Crystal  Symmetry  Case  Method  Result  lab value
NiRuSi<sub>2</sub>  P4/mmm  -  PET-OMat-S (machine-learned potential)  lowest optical phonon at the zone centre (negative if imaginary) 108.3 cm⁻¹  -
ordered PbSe<sub>0.5</sub>Te<sub>0.5</sub>  P3m1  -  vdW-DF-C09  lowest optical phonon at the zone centre (negative if imaginary) 19.27 cm⁻¹  -
ordered Cd<sub>0.5</sub>Zn<sub>0.5</sub>O  P3m1  (0001)-plane biaxial strain: +2%  PBE+D3  lowest optical phonon at the zone centre (negative if imaginary) 69.09 cm⁻¹  -
C<sub>4</sub>CoFe  R-3m  -  PET-OMat-S (machine-learned potential)  lowest optical phonon at the zone centre (negative if imaginary) -192.0 cm⁻¹  -
BN  P-6m2  -  LDA  lowest optical phonon at the zone centre (negative if imaginary) 54.02 cm⁻¹  -
B<sub>2</sub>NP  R3m  (0001)-plane biaxial strain: +1%  GFN1-xTB (tight binding)  lowest optical phonon at the zone centre (negative if imaginary) 281.1 cm⁻¹  -
CuTi  P-6m2  -  SevenNet-l3i5 (machine-learned potential)  lowest optical phonon at the zone centre (negative if imaginary) 114.4 cm⁻¹  -
Al<sub>3</sub>AsP<sub>2</sub>  Imm2  (001)-plane biaxial strain: +0.8%  LDA  lowest optical phonon at the zone centre (negative if imaginary) 108.8 cm⁻¹; mean electronic relative permittivity 8.723  -
B1 BrRb  -  (001)-plane biaxial strain: +1%  PBEsol  lowest optical phonon at the zone centre (negative if imaginary) 78.44 cm⁻¹; mean electronic relative permittivity 2.563; long-wavelength refractive index (mean over directions) 1.601; birefringence (extraordinary less ordinary index) 0.004  unstrained BrRb (Fm-3m): refractive index 1.525 (at 10000 nm); unstrained BrRb (NaCl structure, Fm-3m): electronic permittivity 2.33 (square of refractive index)
ZrSi4N5  R-3m  -  MACE-MPA-0 (machine-learned potential)  lowest optical phonon at the zone centre (negative if imaginary) -305.7 cm⁻¹  -
Cd<sub>5</sub>MgTe<sub>6</sub>  P3m1  -  r²SCAN  lowest optical phonon at the zone centre (negative if imaginary) 18.62 cm⁻¹  -
MgO<sub>3</sub>Zn<sub>2</sub>  I-4m2  (001)-plane biaxial strain: +2.4%  vdW-DF-C09  lowest optical phonon at the zone centre (negative if imaginary) 121.2 cm⁻¹  -
Ga<sub>2</sub>N<sub>3</sub>Sc  P6<sub>3</sub>mc  same cell size and shape as Ga<sub>2</sub>AlN<sub>3</sub>  PBE  lowest optical phonon at the zone centre (negative if imaginary) 36.88 cm⁻¹; mean electronic relative permittivity 6.133; long-wavelength refractive index (mean over directions) 2.476; birefringence (extraordinary less ordinary index) 0.000  -
rock-salt NaCl  Fm-3m  +3% uniaxial strain along [111], other dimensions held  PBE+D3  lowest optical phonon at the zone centre (negative if imaginary) 136.4 cm⁻¹; mean electronic relative permittivity 2.477; long-wavelength refractive index (mean over directions) 1.574; birefringence (extraordinary less ordinary index) 0.000  unstrained NaCl (Fm-3m): electronic permittivity 2.34, refractive index 1.49 (infrared)
body-centered tetragonal OZn  -  P = 4.5 GPa  LDA  lowest optical phonon at the zone centre (negative if imaginary) -25.53 cm⁻¹  -
Bi<sub>2</sub>Te<sub>3</sub>  -  atomically thin sheet, strained +1.5% along both in-plane axes  r²SCAN  lowest optical phonon at the zone centre (negative if imaginary) 35.33 cm⁻¹  -